* tetragonal WIrO₄ (P4̄2₁m, no. 113): PBE volume 11 Å³/atom
* orthorhombic ordered Ta₀.₂₅Nb₀.₇₅Se₂ (Cmmm, no. 65): r²SCAN volume 23 Å³/atom
* tetragonal ordered Ge₀.₅Sn₀.₂₅Si₀.₂₅N (I4̄, no. 82): PET-OMAD-S (machine-learned potential) volume 14 Å³/atom
* 2H-SnS2 (P-3m1): PBE+D3(BJ) volume 22 Å³/atom
* Fe2Co3Ni3 (P4mm), -1.5% biaxial strain in the (001) plane: EAM (force field) volume 11 Å³/atom
* hexagonal B₂NP (P6̄m2, no. 187), under an applied pressure of 4.5 GPa: PBE+D3 volume 11 Å³/atom
* tetragonal Ge₂SnTiO₆ (P4/mmm, no. 123): AM05 volume 12 Å³/atom
* rutile MnF2 (P42/mnm): PBEsol volume 13 Å³/atom; vs expt.: volume = 13.11 Å³/atom (diffraction)
* trigonal In₃B₃P₅As (P3m1, no. 156), -1% [0001] uniaxial strain: PBE volume 19 Å³/atom
* trigonal AlBN₂ (P3m1, no. 156): PBEsol volume 8 Å³/atom
* Hg3SSeTe (P3m1): PBEsol volume 30 Å³/atom
* BeF2 (P6222): PET-OMat-S (machine-learned potential) volume 13 Å³/atom; vs expt.: volume = 12.43 Å³/atom (diffraction)
* monoclinic ordered Ge₀.₅Si₂.₅N₄ (Pm, no. 6), (001) plane strained biaxially by -3%: GFN1-xTB (tight binding) volume 11 Å³/atom
* HgAsSe2 (R-3m): PBEsol+D3(BJ) volume 21 Å³/atom
* monoclinic ordered W₀.₆Mo₀.₄N (Cm, no. 8): PET-OMat-S (machine-learned potential) volume 10 Å³/atom
* monoclinic Li₂H₂OS (Pm, no. 6): LDA volume 10 Å³/atom
* rhombohedral ScNbC₂ (R3̄m, no. 166), (112̄0) plane strained biaxially by -2%: PET-OMat-S (machine-learned potential) volume 12 Å³/atom
* BC8 silicon: GFN1-xTB (tight binding) volume 20 Å³/atom; vs expt.: volume = 18.26 Å³/atom (diffraction)
* trigonal TiSn₂S₂Se₄ (P3m1, no. 156): rev-vdW-DF2 volume 24 Å³/atom
* tetragonal Ni₃Zn₂Ga (P4/mmm, no. 123): PBE volume 12 Å³/atom
* monoclinic ZrPtSe₄ (P2/m, no. 10): r2SCAN+D3(BJ) volume 23 Å³/atom
* orthorhombic W₂In₂PC (Amm2, no. 38): PBEsol volume 17 Å³/atom
* CSiO4 (R-3m): PBE volume 14 Å³/atom
* wolframite-type iron tungstate, +2% [001] uniaxial strain: PBEsol volume 11 Å³/atom; vs expt.: unstrained FeWO4 (P2/c): volume = 11.13 Å³/atom (diffraction)
* zinc blende indium arsenide: PET-MAD-S 1.6 (machine-learned potential) volume 28 Å³/atom; vs expt.: volume = 27.79 Å³/atom (diffraction)
* alpha-mercuric iodide, (001) plane strained biaxially by -1.2%: vdW-DF-cx (remark: doubtful: it relaxed to a cell whose proportions differ from the given one's by over 8%) volume 37 Å³/atom; vs expt.: unstrained HgI2 (P42/nmc): volume = 39.46 Å³/atom (diffraction)
* trigonal Sn₆O (P3̄1c, no. 163): PBEsol volume 23 Å³/atom
* tetragonal Pb₂ZrNbO₆ (P4/mmm, no. 123), +2% [001] uniaxial strain: TPSS volume 14 Å³/atom
* tetragonal ordered Mg₀.₅Zn₀.₅Cl₂ (P4̄m2, no. 115), +2% [110] uniaxial strain: PET-MAD-S 1.6+D3(BJ) (machine-learned potential) volume 25 Å³/atom
* HgZn5Te6 (Cm): PBEsol volume 29 Å³/atom
* Ca2AsCl (P3m1): PET-MAD-S 1.6 (machine-learned potential) volume 30 Å³/atom
* monoclinic ZrVSe₄ (Pc, no. 7), (001) plane strained biaxially by -0.8%: PBEsol volume 21 Å³/atom